Calculated properties

LDA predicts that Na$_2$Li$_2$CaP$_2$ (R$\bar{3}$m, #166) (uniaxial strain ε = -2.4% along [1$\bar{1}$00]) has a theoretical minimum direct band gap of 1.314 eV.
HSE06 predicts that K2TiF6 (Fm-3m) has a theoretical minimum direct band gap of 7.331 eV and a median optical transition energy of 14.11 eV.
r²SCAN+D3(BJ) gives CdInPS (R3m, #160) (uniaxial strain ε = +2.4% along [0001]) a theoretical minimum direct band gap of 1.002 eV.
PBE0 predicts that Na$_4$AuIBrCl (P2/m, #10) has a theoretical minimum direct band gap of 3.524 eV.
HSE06 predicts that Pb$_3$SnS$_4$ (R$\bar{3}$m, #166) (under 2 GPa pressure) has a theoretical minimum direct band gap of 0.381 eV.
r²SCAN+rVV10+SOC predicts that OsO$_4$ (I$\bar{4}$2m, #121) (under 2 GPa pressure) has a theoretical minimum direct band gap of 3.454 eV.
HSE06 gives Ga$_2$Al$_3$P$_5$ (R3m, #160) (under 2 GPa pressure) a theoretical minimum direct band gap of 2.989 eV.
In experiments on unstrained GaN (wurtzite, P63mc), the band gap is 3.4 eV (optical). TASK gives GaN (R3m, #160) ((0001) plane strained biaxially by -0.8%) a theoretical minimum direct band gap of 2.910 eV.
HSE06 gives YCd$_2$SbO$_6$ (R3, #146) ([0001]–[11$\bar{2}$0] shear strain: +1.5%) a theoretical minimum direct band gap of 3.530 eV, a strain-induced change in total energy of 0.697 meV/atom and a σ$_{shear}$ of 1.137 GPa.
TPSSh gives CsGeSbI$_6$ (P312, #149) a theoretical minimum direct band gap of 3.089 eV.
HSE06 predicts that In$_3$AlAs$_4$ (P3m1, #156) has a theoretical minimum direct band gap of 0.819 eV.
Measurements on unstrained ZnGeP2 (I-42d) find a smallest direct gap of 2.34 eV (300 K, reflectance spectra). r²SCAN gives chalcopyrite ZnGeP$_2$ ((110) plane strained biaxially by +1%) a theoretical minimum direct band gap of 1.658 eV.
DD-r²SCANH gives tetragonal PbTiO3 (P4mm) (+2% uniaxial strain along [100], other dimensions held) a theoretical minimum direct band gap of 4.430 eV.
HSE06 gives ZnSnAsSb (I2$_1$2$_1$2$_1$, #24) a theoretical minimum direct band gap of 0.256 eV.
HSE06 predicts that MgCd$_3$Se$_2$Te$_2$ (Cmm2, #35) has a theoretical minimum direct band gap of 1.738 eV.
revPBE0 gives SrB$_2$S$_4$ (Cccm, #66) a theoretical minimum direct band gap of 4.386 eV.
PBE0 gives Ba$_2$TlTaO$_6$ (Fm$\bar{3}$m, #225) a theoretical minimum direct band gap of 5.039 eV.
HSE06 predicts that Si4GeSn3 (Pmm2) (+0.8% biaxial strain in the (010) plane) (remark: doubtful) has a theoretical minimum direct band gap of 0.490 eV.
EV93 predicts that CsClF (I4/mmm, #139) has a theoretical minimum direct band gap of 3.399 eV.
GW (G0W0 from r²SCAN) predicts that ScKTe$_2$ (P$\bar{3}$m1, #164) has a theoretical minimum direct band gap of 2.549 eV.
HISS gives Zn$_3$MoN$_4$ (I$\bar{4}$2m, #121) a theoretical minimum direct band gap of 3.643 eV, a Hill-averaged shear modulus G$_H$ of 74.24 GPa, a Young's modulus (Voigt–Reuss–Hill average) of 194.4 GPa, an elastic modulus C$_{11}$ of 236.1 GPa, an elastic modulus C$_{12}$ of 134.8 GPa and an elastic modulus C$_{13}$ of 139.0 GPa.
Experimentally, unstrained CaTiO3 (orthorhombic perovskite, Pnma) has a smallest direct gap of 3.5 eV (Gamma-Gamma, approximate). MS-PBEl gives CaTiO$_3$ (R$\bar{3}$, #148) (fixed CaZrO$_3$ cell) a theoretical minimum direct band gap of 3.670 eV.
WC predicts that SrCa$_5$P$_3$At$_3$ (Cm, #8) (under 6 GPa pressure) has a theoretical minimum direct band gap of 1.556 eV.
M05-2X predicts that Ba$_2$AlNbO$_6$ (P4/mmm, #123) has a theoretical minimum direct band gap of 5.370 eV.